Simulation summary

- NH4RbBr2 (I4_1/amd): DFT-r2SCAN distance to the next valence band 0.00 eV
- Sr5Cu2In (I4/mcm): DFT-r2SCAN field gradient Vzz (Cu) -2.33 ×10²¹ V/m², field gradient's asymmetry (Cu) 0.87, quadrupole coupling size (Cu) 12.4 MHz, highest NQR line (Cu) 6.91 MHz
- La6PtSe3S2 (C2/m): r²SCAN+rVV10 states at the Fermi level 0.50 per eV per atom
- Ni2SbTe (Pbcm): DFT-r2SCAN resistivity times mean free path along worst axis 16.0 ×10⁻¹⁶ Ω m²
- YNbO4 (yttrium niobium oxide) (C2/m): DFT-r2SCAN volume 15.3 Å³ per atom [expt.: YNbO4 (C2/c): volume 12.36 Å³/atom (diffraction)]
- La2Ni3PtSi4 (lanthanum nickel platinum silicide) (P-4m2): DFT-r2SCAN reflectance (450 nm) 42 %, reflectance (550 nm) 46 %, reflectance (633 nm) 46 %, reflectance (650 nm) 47 %
- Bi3In5S12 (bismuth indium sulfide) (C2/m): DFT-r2SCAN hole mass (along b) 1.7 m_e, hole mass (at 2° from the normal to the ab plane) 2.5 m_e, hole mass (at 2° from a) 12 m_e
- RbCoZrS3 (rubidium cobalt zirconium sulfide) (P2_1/m): r²SCAN shifted to the HSE06 gap refractive index at 589 nm (at 25° from a) 2.42, refractive index at 589 nm (at 48° from c) 2.99, refractive index at 589 nm (along b) 3.09
- Nb3VS6 (niobium vanadium sulfide) (P6_322): DFT-r2SCAN net moment 0.00 μB per atom
- Zr4AuSnC2 (zirconium gold tin carbide) (P-6m2): DFT-r2SCAN (remark: metallic, and in good metals electrons carry most of the heat) electronic thermal conductivity by Wiedemann Franz at 300 K 13 W/(m K), bulk over shear modulus 2.46, longitudinal sound speed 5.19 km/s, transverse sound speed 2.66 km/s, mean sound speed 2.98 km/s, Debye temperature 342 K, minimum lattice thermal conductivity 0.87 W/(m K)
- Dy-Rh-Ga compound Dy3Rh3Ga8 (Immm): DFT-r2SCAN absorption of a small sphere in water (400 to 700 nm) 13 μm²/μm³, absorption of a small sphere in water (700 to 1350 nm) 5.5 μm²/μm³
- C22H36N4O8 (P-1): r²SCAN+rVV10 electrons per atom (filled shells, N 2p) 3.6, band centre from the valence band top (filled shells, N 2p) -6.60 eV
- Sr-Pd-Sn compound Sr2Pd3Sn5 (Ibam): DFT-r2SCAN energy of formation -0.68 eV per atom
- Mn2GaN (manganese gallium nitride) (P6_3/mmc): DFT-r2SCAN quadrupole coupling size (Ga) 47.3 MHz, highest NQR line (Ga) 23.9 MHz, field gradient Vzz (N) 0.49 ×10²¹ V/m², field gradient's asymmetry (N) 0.81, quadrupole coupling size (N) 0.242 MHz, highest NQR line (N) 0.230 MHz
- Rb2Cu2NiCl6 (rubidium copper nickel chloride) (P-1): r²SCAN+U+rVV10 net moment 0.00 μB per atom
- NaH2AsO4·H2O (P2_1/m): r²SCAN+rVV10 shear modulus 16.8 GPa, Young's modulus 43.8 GPa, Poisson ratio 0.31, density 2.74 g/cm³, hydrostatic bulk modulus 35.1 GPa, universal anisotropy index 0.90 [expt.: NaH2AsO4(H2O) (phase not stated): density 2530 kg/m³ (298 K)]